Computed values

1. Cd2AsI (space group #156): r2SCAN+rVV10 (remark: without LO-TO splitting) top optical phonon 215 cm⁻¹
2. BaSrTi2Se6 (space group #123), at 2 GPa: PBE calculated band gap 0.0 eV
3. rhombohedral silver bismuth selenide: PBEsol (remark: without LO-TO splitting) top optical phonon 155 cm⁻¹
4. YFe2Si2 (space group #139): PW91 density of states within about 0.2 eV of the Fermi level 0.912 states/eV per atom
5. BiMnMoO6 (space group #5): PBE+U net moment 0.4 μB per atom
6. AgAuSn (space group #139): MACE-MPA-0 (machine-learned potential) elastic constant C44 18.45 GPa, Poisson's ratio (Hill average) 0.392, longitudinal speed of sound in a polycrystal 2.795 km/s, transverse speed of sound in a polycrystal 1.179 km/s, elastic Debye temperature 143.4 K
7. AsSbSTe2, sheet: PBE calculated band gap 0.7 eV
8. HfCo2PtSi4 (space group #6): PBE volume 14 Å³ per atom
9. SiGe (space group #119): PBE density 4.856 g/cm³, mean distance to the nearest neighbour 2.600 Å, lattice constant a 5.017 Å, lattice constant c 2.737 Å, mean distance from the Ge site to its 6 nearest neighbours 2.646 Å
10. cesium silver bismuth chloride double perovskite, -3.6% biaxial strain in the (111) plane, other dimensions held: LDA mean electron mass 0.36 electron masses
11. ScAlO3 (space group R32): SevenNet-l3i5 (machine-learned potential) (remark: without LO-TO splitting) top optical phonon 670 cm⁻¹
12. Zn2NCl (space group #160), +1% biaxial strain in the (0001) plane: PBE+D3 volume 17 Å³ per atom
13. α-SnS (space group Pnma), +2.4% biaxial strain in the (100) plane: HSE06@PBE calculated smallest direct gap 1.670 eV [experiment: unstrained SnS (orthorhombic, Pnma): smallest direct gap = 1.3 eV]
14. barium indium niobate (space group #123): PBEsol volume 14 Å³ per atom
15. TiSnSSe3, sheet, +1% uniaxial strain along a shortest lattice vector: LDA work function 5.7 eV
16. Tl2BiSbSe4 (space group #12), -1% biaxial strain in the (010) plane: CHGNet 0.3.0 (machine-learned potential) volume 30 Å³ per atom
17. Ge3Sn (space group P-4m2): PBEsol (remark: doubtful: the k-mesh, or the interpolation on it, may be too coarse) elastic constant C44 37.70 GPa, Poisson's ratio (Hill average) 0.282, Vickers hardness (empirical estimate) 4.504 GPa, longitudinal speed of sound in a polycrystal 4.254 km/s, transverse speed of sound in a polycrystal 2.345 km/s, elastic Debye temperature 263.5 K
18. cadmium metaarsenate (space group #162), -0.75% biaxial strain in the (0001) plane: HSE06@PBE calculated band gap 4.1 eV
19. TiCo2Al (space group #123), +3% biaxial strain in the (110) plane: PBE (remark: doubtful) volume 13 Å³ per atom
20. CSi3 (space group #156): TPSS volume 15 Å³ per atom
21. Mn2FeO6, sheet: r2SCAN (remark: not the ground state; doubtful) work function 7.2 eV
22. A-type lanthanum oxide, +1% biaxial strain in the (0001) plane, other dimensions held: PBE calculated band gap 3.8 eV [experiment: unstrained La2O3 (P-3m1): band gap = 5.4 eV (single crystal, optical absorption edge)]
23. CaSnO3 (space group R-3), +1% uniaxial strain along [0001], other dimensions held: PBEsol static permittivity 11 [experiment: unstrained CaSnO3 (Pnma): static permittivity = 14 (ceramic)]
24. TaV (space group #65): PBE density of states within about 0.2 eV of the Fermi level 1.714 states/eV per atom, mean Fermi velocity 3.879 10⁵ m/s